* hcp metallic silver: DFT-LDA volume 16.2 Å³ per atom; vs experimental value: volume = 17.81 Å³/atom (diffraction)
* In4P2AsSb in No. 156: GGA-PBEsol shear modulus (Hill average) 24.38 GPa, Young's modulus (Hill average) 63.80 GPa, elastic constant C11 89.17 GPa, elastic constant C12 43.36 GPa, elastic constant C13 31.45 GPa, elastic constant C33 109.1 GPa
* Ta2Te in No. 129: optB88-vdW formation energy -0.16 eV per atom
* ZnNiFe2C in No. 123: HSE magnetic moment 1.19 μB per atom
* Pb2BeMgP4 in No. 82: MS1 (remark: doubtful) electron effective mass 0.23 electron masses
* Al2Ga3N3P2 in No. 160: AM05 theoretical band gap 0.00 eV
* VReS3Te in P3m1: HSE06+D3(BJ) formation energy -0.64 eV per atom
* Ca2Ba2As2O in No. 139: r²SCAN0 theoretical smallest direct gap 1.995 eV